Benchmark for orthorhombic Co2P

### Density
| source | value | notes |
|---|---|---|
| PBE | 7.76 g/cm³ | calculated |
| PBEsol | 8.064 g/cm³ | calculated |
| r2SCAN+rVV10 | 7.82 g/cm³ | calculated |
| r²SCAN | 7.75 g/cm³ | calculated |
| expt. | 7.55 g/cm³ | theoretical density |
| expt. | 7.5 g/cm³ | C23 |
| expt. | 7.546 g/cm³ | x-ray |
| expt. | 7.4 g/cm³ | pycnometry |

### Formation energy
| source | value | notes |
|---|---|---|
| MACE-MPA-0 (machine-learned potential) | -0.538 eV/atom | calculated |
| PBEsol | -0.635 eV/atom | calculated |
| PBE | -0.521 eV/atom | calculated |
| r²SCAN | -0.406 eV/atom | calculated |
| PET-OMat-S (machine-learned potential) | -0.532 eV/atom | calculated |
| r2SCAN+rVV10 | -0.425 eV/atom | calculated |
| expt. | -179.9 kJ/mol, or -0.6215 eV/atom | formation enthalpy, anti-PbCl2 type, from red phosphorus |
| expt. | -196 kJ/mol, or -0.677 eV/atom | formation enthalpy, 298 K |
| expt. | -188 kJ/mol, or -0.6495 eV/atom | formation enthalpy, 298 K |
| expt. | -45 kcal/mol, or -0.65 eV/atom | formation enthalpy, 298 K |

### Volume
| source | value | notes |
|---|---|---|
| MACE-MPA-0 (machine-learned potential) | 10.57 Å³/atom | calculated |
| PBE | 10.62 Å³/atom | calculated |
| LDA | 9.993 Å³/atom | calculated |
| r2SCAN+rVV10 | 10.53 Å³/atom | calculated |
| SevenNet-0 (machine-learned potential) | 10.65 Å³/atom | calculated |
| PET-OMat-S (machine-learned potential) | 10.71 Å³/atom | calculated |
| r²SCAN | 10.63 Å³/atom | calculated |
| PBEsol | 10.22 Å³/atom | calculated |
| expt. | 10.92 Å³/atom | diffraction |